First-principles data

compound  space group  case  experimental value  functional  result
PbSi6C7  R3m  -1.5% biaxial strain in the (0001) plane, other dimensions held  -  PBEsol  density of electronic states g(E) within roughly 0.4 eV on either side of the Fermi level 0.043 states/eV per atom; strain energy 8.613 meV atom⁻¹; average of the two in-plane principal stresses (tension taken as positive) -8.277 GPa
ordered ZnSe0.25S0.75  No. 215  at 15 gigapascals  -  SevenNet-0+D3(BJ) (machine-learned potential)  volume per atom 17.4 Å^3/atom
bcc indium  -  -  In (I4/mmm): bulk modulus 41.9 GPa  PW91  K0 32 GPa
platinum(II) sulfide (PtS)  No. 84  fixed PdS cell  unstrained PtS (P42/mmc): optical gap 1.4 eV (at an unstated temperature, by diffuse reflectance)  HSE06  calculated min. direct gap 1.264 eV
RuCuAl4  No. 97  -  -  r2SCAN  density of electronic states g(E) within roughly 0.2 eV on either side of the Fermi level 0.479 states/eV per atom
ScPb2TaO6  No. 25  -  -  PBE  cell parameter a 4.046 angstrom; length of lattice vector b 8.197 angstrom; lattice constant c 4.280 angstrom; density 8.614 g/cc; mean NN distance 2.061 angstrom; shortest Sc–X distance (X in the first shell) 2.007 angstrom
YCo4B  No. 191  ferromagnetically ordered  YCo4B (P6/mmm): saturation moment per atom 0.443 μB  PBEsol  magnetic moment per atom 0.58 μ_B/atom
AgPb4O4Cl  -  freestanding sheet, biaxial in-plane strain ε = -0.5%  -  PBE  strain energy 0.295 meV atom⁻¹; average in-plane stress σ2D (+ tensile, − compressive) -0.206 N/m